Computed values

Calculations on NbSSe (space group P-3m1, #164) with PW91 yield a DOS within ~0.2 eV of EF of 0.912 states/eV per atom.
Calculations on FeCo3 (space group P-6m2, #187) with r2SCAN yield a magnetic moment per atom of 2.00 μB/atom.
Calculations on Cd2SSe (space group R3m) with PBEsol yield a hole effective mass (harmonic mean over directions) of 0.182 m_e.
Calculations on cubic strontium stannate (space group Pm-3m, #221) with PBEsol yield a mean atomic volume of 13.3 Å³/atom. In experiments on SrSnO3 (Pnma), the volume is 13.13 Å³/atom (diffraction).
Calculations on an ultrathin sheet of stannous oxide (-1.5% uniaxial strain along a shortest lattice vector) with LDA (VWN) (remark: doubtful) yield a hole effective mass (harmonic mean over directions) of 4.070 m_e.
Calculations on rhombohedral aluminium carbide with SevenNet-l3i5 (machine-learned potential) (remark: without LO-TO splitting) yield an ω_max(Γ) of 824 cm-1. In experiments on it, the highest zone-centre phonon is 864 cm⁻¹ (the highest of six Raman-active modes, at room temperature, by Raman spectroscopy, on a powder).
With PBE+D3(BJ), we obtain for PtS2 (space group P-3m1) (remark: without LO-TO splitting) an ω_max(Γ) of 334 cm-1. When PtS2 (P-3m1) is measured, the highest zone-centre phonon is 343 cm⁻¹ (film, Raman).
Calculations on AlB2-type yttrium diboride with PET-MAD-S 1.6 (machine-learned potential) (remark: without LO-TO splitting) yield an ω_max(Γ) of 583 cm-1.
With PBEsol, we obtain for an ultrathin sheet of GeBiSbTe4 (+2% biaxial strain in its plane) an average nearest-neighbor distance ⟨dNN⟩ of 2.990 angstrom, a geometric thickness (center to center of the outermost atoms) of 10.83 angstrom, a minimum distance from Ge to its nearest neighbors of 2.835 angstrom and a largest Ge–ligand distance in the first coordination shell of 2.835 angstrom.
With revTPSS, we obtain for CaSrHf2O6 (space group P4/mmm, #123) (remark: doubtful) a hole effective mass (harmonic mean over directions) of 1.217 m_e.
Calculations on AuNiSn2 (space group P-6m2) with PBE yield a ΔHf of -0.22 eV/atom.
With GFN1-xTB (tight binding), we obtain for Ga6Al2P7As (space group P3m1, #156) a mean atomic volume of 22.3 Å³/atom.